DFT results

hexagonal AcAuGe (space group P63/mmc)
functional: HSE06 hybrid DFT
calculated band gap: 0.00 eV

monoclinic Rb3CrPu2Se6 (space group C2/m)
functional: HSE06 hybrid DFT
calculated band gap: 1.27 eV

tetragonal Ag4ZrS4 (space group I-42m)
functional: HSE06 hybrid DFT
calculated band gap: 2.25 eV

orthorhombic magnesium scandium sulfide (space group Pnma)
functional: HSE06 hybrid DFT
calculated band gap: 2.79 eV
experimental value: MgSc2S4 (Fd-3m): band gap 3.0 eV (powder, 300 K, optical)

RbNa2PuI6 (space group R3)
functional: HSE06 hybrid DFT
calculated band gap: 2.88 eV

triclinic KHg(HF2)F4 (space group P-1)
functional: HSE06 hybrid DFT
calculated band gap: 2.67 eV

orthorhombic Y5Rh5Ga (space group Cmcm)
functional: r2SCAN meta-GGA
calculated band gap: 0.00 eV

tetragonal SrAcCu2F8 (space group I-4)
functional: HSE06 hybrid DFT
calculated band gap: 0.00 eV

tetragonal YCu4As2 (space group P42/mnm)
functional: r2SCAN meta-GGA
calculated band gap: 0.00 eV

orthorhombic K2CoO3 (space group Cmcm)
functional: r2SCAN+U
calculated band gap: 1.00 eV

monoclinic K3PrDy2Te6 (space group C2/m)
functional: HSE06 hybrid DFT
remark: 4f levels left out
calculated band gap: 1.89 eV

monoclinic zinc orthotellurate (space group C2/c)
functional: HSE06 hybrid DFT
calculated band gap: 3.22 eV